First-principles data

Sn3GeO8 [C2/m], +3% biaxial strain in the (001) plane by GGA-PBEsol -> theoretical bandgap 0.56 eV
MgZn3Te4 [I-42m], +1.6% uniaxial strain along [110] by GLLB-SC -> theoretical bandgap 2.35 eV; vs experiment: unstrained MgZn3Te4 (alloy, F-43m): band gap = 2.4 eV (UV-vis-NIR transmittance)
GaAlN2 [P3m1] by DFT-LDA -> theoretical bandgap 2.82 eV
In3GaSe4, ultrathin sheet, +2% biaxial strain in its plane by HSE06@PBE -> theoretical bandgap 2.01 eV
4H-Ge by LAK -> theoretical bandgap 0.17 eV
SnZnO2 [Pm] by HSE06+D3(BJ) -> theoretical bandgap 0.75 eV
NbV4Si3 [I4/mcm], +3.6% biaxial strain in the (001) plane by r²SCAN -> theoretical bandgap 0.00 eV
InGa4AsSb4 [R3m], +2% biaxial strain in the (0001) plane by GGA-PBEsol -> theoretical bandgap 0.00 eV
BaGeF6 [R-3m], +1.6% biaxial strain in the (0001) plane by TPSS -> theoretical bandgap 6.12 eV
HfNBr [Pmmn], at 4 GPa by PBE0@PBE -> theoretical bandgap 3.97 eV
Ba2TiSnO6 [P4/mmm] by r2SCANh -> theoretical bandgap 3.10 eV
SnGe3Si2N8 [Pm], +1.5% shear strain between [010] and [001] by GGA-PBE -> theoretical bandgap 1.96 eV
TiTaRu2 [P4/mmm], +2% uniaxial strain along [001] by GGA-PBE -> theoretical bandgap 0.00 eV
TiMoSi2 [P21/m] by GGA-PBE -> theoretical bandgap 0.00 eV
α-GaPO4 [P3_121], -1.5% biaxial strain in the (0001) plane by HSE06@PBE -> theoretical bandgap 6.36 eV; vs experiment: unstrained GaPO4 (P3121): band gap = 7.1 eV
B5P3As2 [R3m] by PBE0 -> theoretical bandgap 2.44 eV